In experiments on Al2Gd (Fd-3m), the C44 is 64.61 GPa (4 K, measured elastic constants). When cubic Laves phase Al$_{2}$Gd is calculated with PBE0, the elastic modulus C$_{33}$ is 183 GPa, the elastic modulus C$_{44}$ is 63.3 GPa and the elastic modulus C$_{66}$ is 63.3 GPa.